- Hg7ZnTe8 in Pm, As substituting for Te (site 4 of 8), 1 in 16: HSE06 calculated gap between filled and empty levels 0.000 eV
- NbV2Ru6Zn3 in Immm: PBEsol volume 13 Å³/atom
- BaPd3Ga4 in P4/mmm, Al-on-Ga substitution (Al_{Ga}), 1 in 16: HSE06 density of states within about 0.4 eV of the Fermi level 0.362 states/eV per atom
- lithium orthoantimonate (Li3SbO4) in P2/c: SevenNet-l3i5 (machine-learned potential) volume 10 Å³/atom; vs expt.: volume 9.49 Å³/atom (293 K, diffraction)
- CaRh2B2 in Fddd, neutral Ca-on-Rh antisite, 30-atom cell: r²SCAN mean outward shift of the defect site's first shell of neighbours 0.301 Å, largest shift of a host atom 0.688 Å
- Ir4Cu (101) in I4/m, 9.6 Å film: r2SCAN+SOC density of states within about 0.2 eV of the Fermi level 0.946 states/eV per atom
- HfAuAg (110) in P4/mmm, 7.5 Å film: r²SCAN density of states within about 0.2 eV of the Fermi level 0.557 states/eV per atom
- Pd4Au3Al (100) in I4/mmm, 8.2 Å film: r2SCAN+D3(BJ) (remark: doubtful: it includes the strain energy of another functional's geometry) surface energy 1.8 J/m2
- gallium monosulfide (GaS) in R-3m, Cr-on-S substitution (Cr_{S}), 25% Cr: optPBE-vdW (remark: doubtful) net spin moment of the cell 0.250 μB, largest spin moment on one atom 0.250 μB
- ZrTeSe in Cm: LDA volume 23 Å³/atom
- Co2HfSi2 in I4/mmm, Ir substituting for Co, 1 in 10: mBEEF (remark: doubtful: it includes the strain energy of another functional's geometry) substitution energy -0.3 eV
- InLuO3 in Cmcm: optB88-vdW (remark: doubtful: it includes the strain energy of another functional's geometry) energy of formation -2.8 eV/atom
- Ir4Rh4Ni in I4/mmm: HSE06 (remark: doubtful: it includes the strain energy of another functional's geometry) energy of formation 0.0 eV/atom
- MgCd5Te6 in P-4m2, Sb-on-Te substitution (Sb_{Te}) (site 1 of 3), 1 in 12: BLYP (remark: doubtful) net spin moment of the cell 0.331 μB, largest spin moment on one atom 0.145 μB
- Ta5S8 in C2/m, sheet, 2 layers: r2SCAN+D3(BJ) (remark: doubtful) density of states within about 0.2 eV of the Fermi level 0.275 states/eV per atom
- niobium(II) sulfide (NbS) in P3m1, B-on-S substitution (B_{S}), 1 in 18: r²SCAN lattice constant a 3.296 Å, lattice constant c 3.288 Å, mean distance from the doped site to its 6 nearest neighbours 2.422 Å, change in volume per atom -1.028 %
- Rb2FeSe2O6 in R-3m, neutral interstitial O (O_{i}), 44-atom cell: vdW-DF-cx net spin moment of the cell 18 μB, largest spin moment on one atom 3.861 μB
- Mg4IrCu in I422, Pb-on-Mg substitution (Pb_{Mg}), 1 in 32: rMS-RPBEl (remark: doubtful: it includes the strain energy of another functional's geometry) substitution energy 0.4 eV
- Ni2Cu3Al3 in P-62m, neutral Cu vacancy (V_{Cu}), 24-atom cell: PBEsol density of states within about 0.4 eV of the Fermi level 0.337 states/eV per atom
- HfPdCuGa in F-43m, Mo-on-Hf substitution (Mo_{Hf}), 1 in 8: PBEsol substitution energy 2.2 eV
- Cd3Ga2GeO8 in Cm, neutral Cd vacancy (V_{Cd}) (site 2 of 3), 28-atom cell, from the pure elements: r²SCAN (remark: doubtful) defect formation energy 4.1 eV
- MgCu4Bi in F-43m: BLYP (remark: doubtful) density of states within about 0.4 eV of the Fermi level 0.329 states/eV per atom
- Nb4W2Mo3 in P-3m1: MACE-MPA-0 (machine-learned potential) energy of formation -0.1 eV/atom
- YZn2Ge2 (001) in Cmcm, 7.9 Å film: mBEEF calculated band gap 0.0 eV